Calculated properties

AM05 gives CaMo2O4 in I41/amd (+3.6% uniaxial strain along [100]) a largest spin moment on one atom of 1.567 μB.
LMBJ gives MnAuCsTe2 in Cmme (remark: not the ground state) a largest spin moment on one atom of 4.221 μB.
Experimentally, MnNaSb (P4/nmm) has an ordered moment of 4.08 μB (PbFCl type, for Mn, extrapolated to 0 K). HLE17 gives MnNaSb in P4/nmm a largest spin moment on one atom of 4.385 μB.
SCAN gives CuKCs2F6 double perovskite a largest spin moment on one atom of 1.200 μB.
LDA predicts that Na2MnSnTe4 in P-4 has a largest spin moment on one atom of 3.864 μB.
r²SCAN+SOC gives GdKTe2 in R-3m (-0.8% axial strain in the [0001] direction) a largest spin moment on one atom of 6.781 μB and a largest orbital moment on one atom, in size of 0.010 μB.
mTASK predicts that TlVF3 in Pm-3m has a largest spin moment on one atom of 2.816 μB.
DD-RSH-CAM predicts that NiMgO2 in Pmmm (-1.5% axial strain in the [001] direction) has a largest spin moment on one atom of 1.810 μB.
As measured, unstrained RuLaBa2O6 (P-1) has an ordered moment of 1.96 μB (powder, for Ru, neutron diffraction). TASK gives RuLaBa2O6 in P-1 ((100)-plane biaxial strain: +1%) (remark: not the ground state) a largest spin moment on one atom of 2.177 μB.
PBEsol+SOC gives ReLi2Br2Cl4 in P-1 (remark: not the ground state) a largest spin moment on one atom of 2.197 μB and a largest orbital moment on one atom, in size of 0.058 μB.
When unstrained Ni2GeO4 (cubic, Fd-3m) is measured, the ordered moment is 2.2 μB (for Ni, 4.2 K). HSE06 predicts that Ni2GeO4 in Fd-3m (-2% biaxial strain in the (001) plane) has a largest spin moment on one atom of 1.733 μB, an energy relative to the unstrained cell of 8.516 meV/atom and a mean in-plane stress, positive in tension of -7.049 GPa.
HSE06 gives Sr2CaRuO6 in I4/m a largest spin moment on one atom of 1.190 μB.
LDA predicts that CoAgCuBr4 in I-4 (-1.5% axial strain in the [110] direction) has a largest spin moment on one atom of 2.379 μB.
LDA+U predicts that SrFe2S4 in I4/m (on the lattice of BaFe2S4) has a largest spin moment on one atom of 3.709 μB.
LDA+U predicts that InMnAgTe3 in P1 ((100)-plane biaxial strain: +3%) has a largest spin moment on one atom of 4.466 μB.
In experiments on MnO (rock-salt, Fm-3m), the ordered moment is 4.7 μB (for Mn). PBEsol+U gives MnO in Cmc2_1 (remark: doubtful: it relaxed to a cell whose proportions differ from the given one's by over 8%) a largest spin moment on one atom of 4.532 μB.
PBEsol predicts that CoPtF6 in R-3 (+0.8% biaxial strain in the (10-10) plane) has a largest spin moment on one atom of 2.588 μB, an energy relative to the unstrained cell of 0.415 meV/atom and a mean in-plane stress, positive in tension of 0.677 GPa.
AM05 gives MgVO3 in Cmcm (-3% uniaxial strain along [001]) a largest spin moment on one atom of 0.973 μB.
HSE06 gives HfIrCo4 in F-43m a largest spin moment on one atom of 2.121 μB.
PBEsol gives Mn3Mg3Se4Te2 in P3m1 ((0001)-plane biaxial strain: +2%) (remark: not the ground state) a largest spin moment on one atom of 4.378 μB, an energy relative to the unstrained cell of 4.626 meV/atom and a mean in-plane stress, positive in tension of 1.343 GPa.
r2SCAN gives Cu2SnSiO6 in Pmm2 (+0.75% shear strain between [100] and [010]) (remark: not the ground state; doubtful: it relaxed to a cell whose proportions differ from the given one's by over 8%) a largest spin moment on one atom of 0.705 μB, an energy relative to the unstrained cell of 0.046 meV/atom and a shear stress of 0.162 GPa.
HSE03 gives Cu2SiO4 in I-42d a largest spin moment on one atom of 0.805 μB.
PBEsol gives InMnVBr6 in P312 (remark: doubtful) a largest spin moment on one atom of 4.358 μB.
HSE06 predicts that Fe2Ga2S5 in P-3m1 (+2.4% uniaxial strain along [11-20]) (remark: not the ground state) has a largest spin moment on one atom of 3.626 μB.